cubic perovskite BaMoO3 (Pm-3m), at 5 GPa | PET-MAD-S 1.6 (machine-learned potential) (remark: without LO-TO splitting) | highest Γ-point phonon frequency: 560 cm⁻¹
PbSn (R-3m) | MACE-MPA-0 (machine-learned potential) (remark: without LO-TO splitting) | highest Γ-point phonon frequency: 77 cm⁻¹
LiPtAgGa (F-43m) | PET-OMAD-S (machine-learned potential) (remark: without LO-TO splitting) | highest Γ-point phonon frequency: 350 cm⁻¹
WC-type niobium nitride (P-6m2) | optB88-vdW (remark: without LO-TO splitting) | highest Γ-point phonon frequency: 535 cm⁻¹
HfTiB4 (P6/mmm) | MACE-MPA-0 (machine-learned potential) (remark: without LO-TO splitting) | highest Γ-point phonon frequency: 790 cm⁻¹
HfSiO4 (I41/a), on the lattice of HfGeO4 | SevenNet-0+D3(BJ) (machine-learned potential) (remark: without LO-TO splitting) | highest Γ-point phonon frequency: 780 cm⁻¹; vs measured: unstrained HfSiO4 (I41/amd): highest zone-centre phonon 1018 cm⁻¹ (Raman spectroscopy)
CuPb3Se2Te2 (Pm) | SevenNet-0 (machine-learned potential) (remark: without LO-TO splitting) | highest Γ-point phonon frequency: 173 cm⁻¹
CaZnO2 (P-4m2) | SevenNet-l3i5 (machine-learned potential) (remark: without LO-TO splitting) | highest Γ-point phonon frequency: 516 cm⁻¹
Hg6SSe4Te (P3m1) | DFT (PBE) (remark: without LO-TO splitting) | highest Γ-point phonon frequency: 229 cm⁻¹
LiAgS (F-43m) | MACE-MPA-0 (machine-learned potential) (remark: without LO-TO splitting) | highest Γ-point phonon frequency: 232 cm⁻¹
SnHg3Hf4O12 (Im-3) | MACE-MPA-0 (machine-learned potential) (remark: without LO-TO splitting) | highest Γ-point phonon frequency: 712 cm⁻¹
ScGaAl2Sb4 (Cm) | PET-MAD-S 1.6 (machine-learned potential) (remark: without LO-TO splitting) | highest Γ-point phonon frequency: 308 cm⁻¹
zirconium nitride (ZrN) (P63/mmc), +2.25% biaxial (10-10) strain at constant perpendicular cell length | DFT (PBE) (remark: without LO-TO splitting) | highest Γ-point phonon frequency: 565 cm⁻¹
LaAu (Cmcm), biaxially strained by -0.5% in the (001) plane | r2SCAN meta-GGA (remark: without LO-TO splitting) | highest Γ-point phonon frequency: 123 cm⁻¹
rhombohedral LaAlO3 (R-3c), +1% biaxial strain in the (11-20) plane | DFT (PBEsol) (remark: without LO-TO splitting) | highest Γ-point phonon frequency: 741 cm⁻¹
CdZnSSe (Pmm2), biaxially strained by +1.5% in the (100) plane | DFT (PBEsol) (remark: without LO-TO splitting) | highest Γ-point phonon frequency: 265 cm⁻¹
SnO, sheet, -0.8% biaxial strain in its plane | DFT (PBEsol) (remark: without LO-TO splitting) | highest Γ-point phonon frequency: 583 cm⁻¹
B1 lithium chloride | r2SCAN meta-GGA (remark: doubtful; without LO-TO splitting) | highest Γ-point phonon frequency: 121 cm⁻¹; vs measured: LiCl (Fm-3m): highest zone-centre phonon 201 cm⁻¹ (film, far-infrared transmission)
GeSi3 (Pmn21), biaxially strained by -0.75% in the (001) plane | Tersoff (force field) (remark: without LO-TO splitting) | highest Γ-point phonon frequency: 529 cm⁻¹; vs measured: Si0.75Ge0.25 (diamond-type random alloy, Fd-3m): highest zone-centre phonon 502 cm⁻¹ (film, 300 K, Raman scattering)
Ga4As3P (P-43m) | DFT (PBEsol) (remark: without LO-TO splitting) | highest Γ-point phonon frequency: 344 cm⁻¹
rocksalt lead sulfide, sheared by +1.2% between the [001] and [110] axes | optB86b-vdW (remark: without LO-TO splitting) | highest Γ-point phonon frequency: 85 cm⁻¹; vs measured: unstrained PbS (Fm-3m): highest zone-centre phonon 65.04 cm⁻¹ (300 K, zone-centre TO phonon)
Au2PdAg (F-43m) | optB88-vdW (remark: without LO-TO splitting) | highest Γ-point phonon frequency: 170 cm⁻¹
LiPdGa2 (Fm-3m), +2.4% biaxial strain in the (001) plane | r2SCAN meta-GGA (remark: without LO-TO splitting) | highest Γ-point phonon frequency: 359 cm⁻¹
CuPdAgIn (F-43m) | MACE-MPA-0 (machine-learned potential) (remark: without LO-TO splitting) | highest Γ-point phonon frequency: 158 cm⁻¹